Compound & Symmetry & Method & Formation energy [eV per atom] & lab value \\
\hline
barium iron oxide (Ba$_2$Fe$_5$O$_{10}$) & P1 & r2SCAN+U & -2.0 & - \\
cesium protactinium oxide (Cs$_3$PaO$_4$) & Amm2 & DFT-r2SCAN & -2.5 & - \\
LiSb$_3$O$_8$ & C2/m & DFT (LDA) & -1.8 & - \\
neptunium tetrachloride & I4$_1$/amd & DFT-r2SCAN & -2.1 & formation enthalpy = -987.5 kJ/mol (298 K, solution calorimetry in HCl) \\
lithium beryllium boride (LiBe$_2$B) & Fm$\bar{3}$m & DFT-PBE & 0.1 & - \\
LiCrGe$_2$O$_6$ & C2/c & DFT-r2SCAN & -2.0 & - \\
nickel iron vanadium oxide (NiFeVO$_5$) & C2/c & r2SCAN+U & -1.9 & - \\
pentalithium gallate & Pmmn & DFT-r2SCAN & -2.1 & - \\
Cs$_2$CdIBr$_3$ & P2$_1$/m & r2SCAN+rVV10 & -1.6 & - \\
AgCrP$_2$Se$_6$ & C2 & DFT-PBE & -0.3 & - \\
BiCdO$_2$Br & Cmcm & r2SCAN+rVV10 & -1.3 & - \\
hafnium tantalum germanide (HfTa$_3$Ge) & P4/nmm & DFT-PBE & -0.3 & - \\